Computed values

Task: estimate the r2SCAN result for Hf2Ti3Ir [R-3m].
Answer: average volume per atom 18.0 Å^3/atom

Task: estimate the PBEsol result for ZrTiCu [Imma].
Answer: enthalpy of formation -0.05 eV/atom

Q: What does PBEsol give for YZnIn2 [P4/mmm]?
A: The direction-averaged ρλ is 16.01 10⁻¹⁶ Ω m², the basal-plane ρλ is 15.91 10⁻¹⁶ Ω m², the ρλ product along [001] is 16.22 10⁻¹⁶ Ω m², the ν_VRH is 0.230, the polycrystalline P-wave velocity is 4.201 km s⁻¹ and the polycrystalline shear wave velocity is 2.486 km s⁻¹.

Q: What does N12 give for ZrNi2Hg3 [P6/mmm]?
A: The lowest optical phonon frequency at Γ (imaginary shown as negative) is -58.93 cm^-1.

Q: What does HLE16 give for K2TeS2 [Cmc2_1] (remark: doubtful)?
A: The electron band mass is 0.64 m0.

Q: What does LDA give for ordered In0.5Al0.5O [Pna2_1] (remark: doubtful: it includes the strain energy of another functional's geometry)?
A: The enthalpy of formation is -2.27 eV/atom.

Task: estimate the r2SCAN result for FrInO2 [I-42d] (ε_[100] = -1%, uniaxial).
Answer: average volume per atom 21.9 Å^3/atom

Task: estimate the PBEsol result for Ga2AlSb3 [P3m1].
Answer: average volume per atom 28.7 Å^3/atom

Q: What does MACE-MPA-0 (machine-learned potential) give for Pd2AgSn [Fm-3m]?
A: The Hill-averaged shear modulus G_H is 19.16 GPa, the Hill Young's modulus E_H is 54.27 GPa, the C11 is 113.6 GPa, the C12 is 105.8 GPa, the C44 is 46.76 GPa and the ν_VRH is 0.417.

Q: What does r2SCAN give for Ta6ZnGa2Al3 [C2]?
A: The density of states N(E) averaged over approximately E_F ± 0.4 eV is 0.385 states/eV per atom, the maximum zone-centre vibrational frequency of the computational cell is 381.4 cm^-1 and the formation energy referenced to the Amm2 phases of Ta2ZnAl and Ta2GaAl is -10.61 meV atom⁻¹.

Task: estimate the PBEsol result for NiAgIn4 [P4/mmm] (under 1.5 GPa).
Answer: average volume per atom 20.8 Å^3/atom

Task: estimate the r²SCAN+SOC result for Lu2AlSi2 [Immm].
Answer: average volume per atom 18.8 Å^3/atom
When Lu2AlSi2 (Immm) is measured, the volume is 19.07 Å³/atom (diffraction).